crystal; symmetry; method; longitudinal speed of sound [km/s]; transverse speed of sound [km/s]; Debye temperature [K]; experiment
YNiSi3; Cmmm; GGA-PBEsol; 7.25; 4.37; 571; Debye temperature 466 K (orthorhombic Cmmm, single crystal, calorimetric, thermal relaxation calorimetry)
NaBrO₃; No. 198; PBE+D3; 4.05; 2.33; 311; longitudinal speed of sound 3.954 km/s (cubic, single crystal, 298 K, Hill average of single-crystal constants, adiabatic, ultrasonic pulse), transverse speed of sound 2.235 km/s (cubic, single crystal, 298 K, Hill average of single-crystal constants, adiabatic, ultrasonic pulse), Debye temperature 217 K (from elastic constants, BrO3 counted as one unit)
fluorite-type LuH₂; -; MS2; 4.47; 2.60; 391; Debye temperature 361 K
rhombohedral Sm; -; GGA-PBE; 3.02; 1.76; 179; longitudinal speed of sound 2.875 km/s (293 K), transverse speed of sound 1.64 km/s, Debye temperature 147 K (calorimetric)
rhombohedral Sb₂Te₃; No. 166; r2SCAN+D3; 3.01; 1.78; 177; longitudinal speed of sound 2900 m/s (bulk reference value), transverse speed of sound 1.75 km/s (polycrystal, 300 K, resonant ultrasound), Debye temperature 162 K
TiFe; Pm-3m; rev-vdW-DF2; 7.01; 3.82; 539; Debye temperature 529 K (CsCl type, Mossbauer lattice temperature from 78-295 K slope, bare Fe atom mass assumed, 57Fe Mossbauer recoil-free fraction)
cubic CdS; No. 216; vdW-DF3-opt2; 4.10; 1.84; 207; CdS (P63mc): longitudinal speed of sound 4.5 km/s (300 K), transverse speed of sound 1.76 km/s, Debye temperature 219 K
B1 RbF; -; r2SCAN+rVV10; 3.63; 1.91; 219; longitudinal speed of sound 3.42 km/s (rock salt, polycrystal), transverse speed of sound 1.828 km/s (rock salt, 295 K, Hill average of single-crystal constants, ultrasonic pulse), Debye temperature 216 K (NaCl structure, 298 K, from Debye-Waller factors, X-ray/neutron diffraction or Mossbauer)
fcc Ca; No. 225; r2SCAN+D3; 4.38; 2.40; 219; longitudinal speed of sound 4180 m/s (fcc (A1), 348 K), transverse speed of sound 2.49 km/s, Debye temperature 225 K (calorimetric)
Au₃Ba₄Ge₂₀; No. 223; vdW-DF2; 3.04; 1.34; 148; Debye temperature 251 K (type-I clathrate, diffraction, powder XRD ADPs)
rutile NiF₂; -; r²SCAN; 6.16; 2.97; 435; longitudinal speed of sound 6.147 km/s (rutile, 300 K, isotropic Hill average from single-crystal elastic constants, ultrasonic pulse), transverse speed of sound 3.088 km/s (rutile, 300 K, isotropic Hill average from single-crystal elastic constants, ultrasonic pulse), Debye temperature 459 K (single crystal, from elastic constants)
CrSmO₃; No. 62; PBE+U; 6.48; 3.57; 521; -
EuO; No. 225; rev-vdW-DF2; 4.72; 2.77; 362; Debye temperature 350 K
hcp Lu; -; GGA-PBEsol; 3.05; 1.84; 200; longitudinal speed of sound 2.765 km/s (293 K), transverse speed of sound 1.574 km/s (293 K), Debye temperature 185 K (0 K, from elastic constants)
Au₂LaGe₂; No. 139; r²SCAN; 3.71; 1.84; 222; -
lime (CaO); -; revPBE+D3; 7.95; 4.82; 663; longitudinal speed of sound 7.933 km/s (rock salt, 273 K, Hill average of single-crystal constants, ultrasonic pulse), transverse speed of sound 4.928 km/s (rock salt, 298 K, Hill average of single-crystal constants, pulse ultrasonics), Debye temperature 654 K (lime, polycrystal, 298 K, from elastic constants, 98% dense)
MgCaSi; No. 62; r2SCAN+D3; 7.16; 4.50; 522; -
body-centered cubic K; -; optB86b-vdW; 2.46; 1.20; 91.3; longitudinal speed of sound 2600 m/s, transverse speed of sound 1230 m/s (at 12 MHz), Debye temperature 91.1 K (bcc)
B₆P; No. 166; revPBE; 13.2; 8.57; 1350; Debye temperature 1160 K (boron carbide type, from elastic constants, sound velocities)
BaMn2As2; I4/mmm; AM05; 3.98; 2.35; 281; Debye temperature 246 K (tetragonal ThCr2Si2-type, calorimetric, low-temperature heat capacity)
Mn5Si3-type Zr5Si3; P63/mcm; r²SCAN; 6.57; 3.90; 479; Debye temperature 434 K (calorimetric, low-temperature specific heat)
fcc Ag; -; optB88-vdW; 3.63; 1.63; 208; longitudinal speed of sound 3600 m/s (typical value), transverse speed of sound 1.61 km/s (polycrystal, 295 K), Debye temperature 225 K (compiled low-temperature limit)
chalcopyrite CdGeAs2; I-42d; BLYP; 3.93; 2.26; 244; longitudinal speed of sound 3.78 km/s, Debye temperature 257 K (chalcopyrite, 4.2 K, from elastic constants)
CdI2-type NiTe₂; -; GGA-PBEsol; 3.70; 2.02; 235; -